Simulation summary

r2SCAN meta-GGA predicts that BiB3O6 (Pca21) has a position of the strongest Raman peak of 100 cm⁻¹, an area % of the strongest Raman peak of 23, a scattering efficiency of the strongest Raman line of 140 ×10⁻⁹ per cm per sr, a combined scattering efficiency of all Raman-active modes of 610 ×10⁻⁹ per cm per sr and a mean optical dielectric constant of 4.15. Experimentally, BiB3O6 (monoclinic, C2) has an electronic permittivity of 3.3 (single crystal, along c, 300 K, polarized IR reflectivity).

r2SCAN+rVV10 and r2SCAN predicts that SrTeSe2 (Pmn21) has a position of the strongest Raman peak of 167 cm⁻¹, an area % of the strongest Raman peak of 23, a scattering efficiency of the strongest Raman line of 72000 ×10⁻⁹ per cm per sr, a combined scattering efficiency of all Raman-active modes of 310000 ×10⁻⁹ per cm per sr and a mean optical dielectric constant of 9.81.

r2SCAN meta-GGA predicts that fergusonite NbLaO4 (C2/c) has a position of the strongest Raman peak of 803 cm⁻¹, an area % of the strongest Raman peak of 23, a scattering efficiency of the strongest Raman line of 320 ×10⁻⁹ per cm per sr, a combined scattering efficiency of all Raman-active modes of 1400 ×10⁻⁹ per cm per sr and a mean optical dielectric constant of 4.41.

r2SCAN meta-GGA predicts that Rb2LiGaF6 (R-3m) has a position of the strongest Raman peak of 521 cm⁻¹, an area % of the strongest Raman peak of 41, a scattering efficiency of the strongest Raman line of 13 ×10⁻⁹ per cm per sr, a combined scattering efficiency of all Raman-active modes of 31 ×10⁻⁹ per cm per sr and a mean optical dielectric constant of 2.14.

r2SCAN meta-GGA predicts that SnRh2MgO6 (R3) has a position of the strongest Raman peak of 529 cm⁻¹, an area % of the strongest Raman peak of 20, a scattering efficiency of the strongest Raman line of 740 ×10⁻⁹ per cm per sr, a combined scattering efficiency of all Raman-active modes of 3700 ×10⁻⁹ per cm per sr and a mean optical dielectric constant of 7.75.

r2SCAN meta-GGA predicts that SrCaZnP2 (Cmc21) has a position of the strongest Raman peak of 124 cm⁻¹, an area % of the strongest Raman peak of 22, a scattering efficiency of the strongest Raman line of 470 ×10⁻⁹ per cm per sr, a combined scattering efficiency of all Raman-active modes of 2200 ×10⁻⁹ per cm per sr and a mean optical dielectric constant of 8.28.

r2SCAN+rVV10 and r2SCAN gives BaAu2S2 (I41/amd) a position of the strongest Raman peak of 347 cm⁻¹, an area % of the strongest Raman peak of 68, a scattering efficiency of the strongest Raman line of 350 ×10⁻⁹ per cm per sr, a combined scattering efficiency of all Raman-active modes of 510 ×10⁻⁹ per cm per sr and a mean optical dielectric constant of 5.95.